Simulation summary

At the HSE06 level, rhombohedral bismuth ferrite [R3c] (biaxial ε∥ = -2%, (0001) plane) (remark: without LO-TO splitting) shows a highest zone-center phonon frequency of 700 cm-1. As measured, unstrained BiFeO3 (R3c) has a highest zone-centre phonon of 598.84 cm⁻¹ (E mode, highest Raman-active mode).

According to r2SCAN, Cu2GeSe3 (copper germanium selenide) [Cc] (remark: without LO-TO splitting) has a highest zone-center phonon frequency of 273 cm-1.

According to r2SCAN, Cs2CdH4 [I4/mmm] (remark: without LO-TO splitting) has a highest zone-center phonon frequency of 1062 cm-1.

According to PBEsol, ordered Mg0.25Cd0.25Hg0.5S [Cm] (remark: without LO-TO splitting) has a highest zone-center phonon frequency of 333 cm-1.

At the r2SCAN level, AlCdBa [I4/mmm] (remark: without LO-TO splitting) shows a highest zone-center phonon frequency of 222 cm-1.

According to BEEF-vdW, Ta3Ir [Pm-3n] (on the lattice of Mo3Ir) (remark: without LO-TO splitting) has a highest zone-center phonon frequency of 301 cm-1.

According to r2SCAN, ordered Mg0.5Hg0.5S0.75Se0.25 [P3m1] (remark: without LO-TO splitting) has a highest zone-center phonon frequency of 359 cm-1.

According to PBEsol, BeGeN2 [I-42d] (biaxial ε∥ = +1.6%, (100) plane) (remark: without LO-TO splitting) has a highest zone-center phonon frequency of 762 cm-1.

According to PBEsol, Cu2HgSnS4 [I-42m] (+1.5% biaxial strain in the (001) plane) (remark: without LO-TO splitting) has a highest zone-center phonon frequency of 333 cm-1.

At the r2SCAN level, CaAl2SnO6 [R3] (remark: without LO-TO splitting) shows a highest zone-center phonon frequency of 744 cm-1.

According to PBEsol, Al6P2AsSb3 [P3m1] (remark: without LO-TO splitting) has a highest zone-center phonon frequency of 430 cm-1.

At the PBEsol level, antifluorite magnesium silicide (biaxial ε∥ = +3%, (110) plane) (remark: without LO-TO splitting) shows a highest zone-center phonon frequency of 277 cm-1. Experimentally, unstrained Mg2Si (Fm-3m) has a highest zone-centre phonon of 266.9 cm⁻¹ (300 K, infrared-active TO mode).